{"formula": "B2 CoGa", "case": "under an applied pressure of 20 GPa", "xc": "LDA", "V/N [Å³ per atom]": 10, "lab value": "CoGa (Pm-3m) at ambient pressure: volume = 11.98 Å³/atom (diffraction)"}
{"formula": "Cs2TeO2F4", "sg": "I4/mmm", "xc": "r²SCAN", "E_form [eV/atom]": -2.3}
{"formula": "hexagonal ZnTe", "sg": "P6_3mc, No. 186", "case": "(0001) plane strained biaxially by -1%", "xc": "HSE06@PBE", "calculated minimum vertical band gap [eV]": 2.142, "lab value": "unstrained ZnTe (F-43m): band gap = 2.3 eV (300 K)"}
{"formula": "tetragonal TiRhCu2", "sg": "I4/mmm, No. 139", "case": "uniaxially strained by +3% along [100], zero transverse strain", "xc": "r²SCAN", "mean nearest-neighbor separation [Å]": 2.567, "shortest Cu–neighbor distance in the first coordination shell [Å]": 2.567, "largest Cu–ligand distance in the first coordination shell [Å]": 2.748}